First-principles data

When a (11-20)-oriented MoSiC₂ surface (R3m, rhombohedral) (7.8 Å slab) is calculated with PBE, the surface energy γ is 1.8 J/m².

When a neutral Ni vacancy in pyrite-type NiAs2 (Pa-3) (24-atom cell, As-rich) is calculated with PBE, the defect formation energy is 2.0 eV.

We ran vdW-DF on the (11-20) surface of ilmenite-type ZnGeO3 (R-3) (7.5 Å film) and found that its ionization potential (IP) is 7.2 eV.

In experiments on Al2O3 (phase not stated), the mean surface energy is 0.905 J/m² (face). We ran PET-OMat-S (machine-learned potential) on the (100) surface of θ-Al2O3 (C2/m) (5.8 Å film) and found that its surface energy γ is 0.6 J/m².

When a neutral oxygen vacancy (site 1 of 3) in BaSr₄O₅ (Immm, orthorhombic) (30-atom supercell, elemental reference states) is calculated with PBEsol+D3(BJ) (remark: doubtful: it includes the strain energy of another functional's geometry), the defect formation energy is 7.1 eV.

Measurements on PbTiO3 (P4mm) find a volume of 12.66 Å³/atom (90 K, diffraction). We ran PET-OMat-S (machine-learned potential) on macedonite (lead(II) titanate) (remark: doubtful: it relaxed to a cell whose proportions differ from the given one's by over 8%) and found that its volume is 14 Å³ per atom.

When Sn₃Si₅ (P-43m, cubic) is calculated with GFN1-xTB (tight binding), the arithmetic mean of the Voigt and Reuss shear moduli is 25.67 GPa, the Young's modulus (Voigt–Reuss–Hill average) is 68.90 GPa, the highest Γ-point phonon frequency of the simulation cell is 436.5 cm^-1, the alloy formation energy referenced to the Fd-3m phases of silicon and tin is 144.7 meV/atom, the νH is 0.342 and the Vickers hardness HV from an empirical formula is 3.876 GPa.

We ran r2SCAN on the (100) surface of PdNiSi2 (Pmn21) (6.8 Å film) and found that its surface energy γ is 1.7 J/m².